PBE0 predicts that rhombohedral perovskite lanthanum aluminum oxide has a calculated electronic band gap of 6.26 eV. Experiment gives LaAlO3 (R-3c) a band gap of 5.6 eV (single crystal, optical measurement).

HSE06@PBE gives MgCdS$_2$ (11$\bar{2}$0) [#166] (11.4 Å film) a calculated lowest direct band-gap energy E$_{dir}$ of 1.818 eV.

MS2 predicts that the (001) facet of hafnium titanate (HfTiO$_4$) [#4] (5.0 Å film) has an ionization potential of 4.77 eV.

HSE06@PBE gives a neutral fluorine vacancy (VF) (site 2 of 3) in indium(I) tetrafluoroborate (InBF$_4$) [#62] (24-atom cell) a calculated widest band gap in the vicinity of the Fermi level of 2.288 eV, a calculated HOMO-LUMO energy gap ΔE$_{HL}$ of 1.678 eV, a total magnetic moment per cell of 1 Bohr magnetons and a maximum local spin moment of 0.123 Bohr magnetons.